DFT results

corundum-type Mg4Ta2O9 (P-3c1) by DFT-HSE06 => calculated electronic band gap 5.97 eV
BaAg2GeS4 (I-42m) by DFT-HSE06 => calculated electronic band gap 1.67 eV [lab value: band gap = 2.02 eV (powder, UV-Vis-NIR diffuse reflectance)]
Cu2MgS4Si (Pmn2_1) by HSE06 with spin-orbit coupling => calculated electronic band gap 3.07 eV [lab value: band gap = 3.2 eV (powder, UV/Vis/NIR diffuse reflectance)]
O26Si4Sr3Ta6 (P-62m) by DFT-HSE06 => calculated electronic band gap 4.70 eV
Te2Zr3 (I4/mmm) by r²SCAN+rVV10 => calculated electronic band gap 0.00 eV
Ca16O32PdSi7 (Cm) by DFT-HSE06 => calculated electronic band gap 2.02 eV
Ca5Co3O16Si4 (P-1) by DFT-r2SCAN => calculated electronic band gap 1.72 eV
B2KO6Ta (Pmn2_1) by DFT-r2SCAN => calculated electronic band gap 4.25 eV
Ti4SnO10 (P-1) by DD-r²SCANH with spin-orbit coupling => calculated electronic band gap 3.81 eV
Dy3GaO6 (Cmc21) by DFT-HSE06 (remark: 4f levels left out) => calculated electronic band gap 5.32 eV
AgIrF6 (R-3) by DFT-HSE06 => calculated electronic band gap 1.37 eV
WMoO6 (Amm2) by G0W0 with spin-orbit coupling => calculated electronic band gap 2.93 eV